Computed values

Compound, Space group, Case, Theory, Remark, Result, lab value
Cu3BiSe2O8Cl, Pmmn, "neutral Cu-on-Se antisite, 30-atom cell", HSEsol, "doubtful: the moment doesn't fit the electron count, so bands are partly filled on this k-mesh", calculated widest band gap in the vicinity of the Fermi level 0.993 eV; calculated energy gap between occupied and unoccupied states 0.000 eV; M_tot per cell 4 μ_B; highest spin magnetic moment among all atomic sites 0.722 μ_B, -
ordered Sr0.5Ca0.5S0.5Te0.5, R3m, -, DFT (PBE), -, calculated widest band gap in the vicinity of the Fermi level 1.578 eV; calculated energy gap between occupied and unoccupied states 1.578 eV, -
alpha-calcium pentafluoroaluminate, -, "neutral fluorine monovacancy (site 1 of 3), 28-atom host supercell", HSE06@PBE, -, calculated widest band gap in the vicinity of the Fermi level 6.278 eV; calculated energy gap between occupied and unoccupied states 1.857 eV; M_tot per cell 1 μ_B; highest spin magnetic moment among all atomic sites 0.147 μ_B, -
ordered MgBr1.5I0.5, P3m1, "gold replacing magnesium (next to 6 Br), substituted fraction x = 1/8", PBE0, -, calculated widest band gap in the vicinity of the Fermi level 2.933 eV; calculated energy gap between occupied and unoccupied states 0.536 eV; M_tot per cell 1 μ_B; highest spin magnetic moment among all atomic sites 0.351 μ_B, -
ordered MoS0.5Se1.5, P3m1, -, GFN1-xTB (tight binding), doubtful: it relaxed to a cell whose proportions differ from the given one's by over 8%, calculated widest band gap in the vicinity of the Fermi level 0.797 eV; calculated energy gap between occupied and unoccupied states 0.797 eV, -
HfZr3O8, Pmm2, "Ta substituting for Zr (site 2 of 2), 1 in 6", PBE0, -, calculated widest band gap in the vicinity of the Fermi level 4.144 eV; calculated energy gap between occupied and unoccupied states 1.859 eV; M_tot per cell 1 μ_B; highest spin magnetic moment among all atomic sites 0.380 μ_B, -
ordered Sn0.5Si0.5C, P3m1, "indium replacing tin (site 2 of 3), substituted fraction x = 1/12", DFT (PBEsol), -, calculated widest band gap in the vicinity of the Fermi level 0.829 eV; calculated energy gap between occupied and unoccupied states 0.000 eV, -
Ge3Si5, Cm, -, hybrid DFT (HSE06), -, calculated widest band gap in the vicinity of the Fermi level 1.131 eV; calculated energy gap between occupied and unoccupied states 1.131 eV, -
Bi1 Sb3 Se2 Te4, -, ultrathin sheet, revPBE, -, calculated widest band gap in the vicinity of the Fermi level 0.710 eV; calculated energy gap between occupied and unoccupied states 0.710 eV, -
ordered Cd0.25Zn0.75O, P3m1, -, HSE03, -, calculated widest band gap in the vicinity of the Fermi level 1.319 eV; calculated energy gap between occupied and unoccupied states 1.319 eV, "Cd0.25Zn0.75O (alloy, P63mc): band gap = 2.46 eV (film, near-band-edge luminescence)"
CuAu-ordered GaP0.5As0.5, -, at a (001) biaxial strain of +1%, WC, -, calculated widest band gap in the vicinity of the Fermi level 0.634 eV; calculated energy gap between occupied and unoccupied states 0.634 eV, "unstrained GaP0.5As0.5 (alloy, F-43m): band gap = 2.05 eV"
Hf1 O6 Sn1 Sr2, C2/m, "neutral oxygen monovacancy (3-fold site), 30-atom host supercell", DFT (LDA), -, calculated widest band gap in the vicinity of the Fermi level 2.968 eV; calculated energy gap between occupied and unoccupied states 2.968 eV, -
aluminum niobate, Pnc2, "silicon replacing aluminum, substituted fraction x = 1/4", hybrid DFT (HSE06), -, calculated widest band gap in the vicinity of the Fermi level 3.580 eV; calculated energy gap between occupied and unoccupied states 0.000 eV; M_tot per cell 1 μ_B; highest spin magnetic moment among all atomic sites 0.181 μ_B, -
Bi1 Sb3 Se1 Te5, Cm, "neutral tellurium monovacancy (site 3 of 5), 30-atom host supercell", PBEsol0, -, calculated widest band gap in the vicinity of the Fermi level 0.929 eV; calculated energy gap between occupied and unoccupied states 0.929 eV, -
Bi1 Sb1 Se1 Te2, Cm, -, r²SCAN+D3(BJ), -, calculated widest band gap in the vicinity of the Fermi level 0.529 eV; calculated energy gap between occupied and unoccupied states 0.529 eV, -
Bi2 Cl1 Lu1 O4, P4/mmm, "titanium replacing bismuth, 25% Ti-doped", SCAN, -, calculated widest band gap in the vicinity of the Fermi level 1.562 eV; calculated energy gap between occupied and unoccupied states 0.736 eV, -
Bi1 Cs1, P2_1/c, "neutral cesium self-interstitial, 32-atom host supercell", DFT (PBE), -, calculated widest band gap in the vicinity of the Fermi level 0.332 eV; calculated energy gap between occupied and unoccupied states 0.000 eV, -
M'-YTaO4, P2/c, -, DFT (r2SCAN), -, calculated widest band gap in the vicinity of the Fermi level 4.544 eV; calculated energy gap between occupied and unoccupied states 4.544 eV, "optical gap = 5.1 eV (at an unstated temperature, from absorption and luminescence, on a powder)"
Ge1 Se6 Sn2, -, ultrathin sheet, HSEsol, -, calculated widest band gap in the vicinity of the Fermi level 1.064 eV; calculated energy gap between occupied and unoccupied states 1.064 eV, -
Hf1 Se4 Sn1, P-3m1, -, DFT (PBE), -, calculated widest band gap in the vicinity of the Fermi level 0.294 eV; calculated energy gap between occupied and unoccupied states 0.294 eV, -
Ga1 In1 O3, Cm, "fluorine replacing oxygen (next to 2 Ga), substituted fraction x = 1/18", DFT (r2SCAN), -, calculated widest band gap in the vicinity of the Fermi level 1.702 eV; calculated energy gap between occupied and unoccupied states 0.000 eV, "undoped Ga1 In1 O3 (β-Ga2O3 type, C2/m): band gap = 3.3 eV (approximate)"
In6 S2 Se3 Te1, -, "phosphorus replacing sulfur in a sheet, substituted fraction x = 1/6", HSE06@PBE, -, calculated widest band gap in the vicinity of the Fermi level 1.299 eV; calculated energy gap between occupied and unoccupied states 0.710 eV; M_tot per cell 1 μ_B; highest spin magnetic moment among all atomic sites 0.180 μ_B, -
ordered Ga0.2Al0.8As0.8Sb0.2, R3m, -, r²SCAN+D3(BJ), -, calculated widest band gap in the vicinity of the Fermi level 0.744 eV; calculated energy gap between occupied and unoccupied states 0.744 eV, -
BaC2N2S2, C2/c, -, rSCAN, -, calculated widest band gap in the vicinity of the Fermi level 4.322 eV; calculated energy gap between occupied and unoccupied states 4.322 eV, -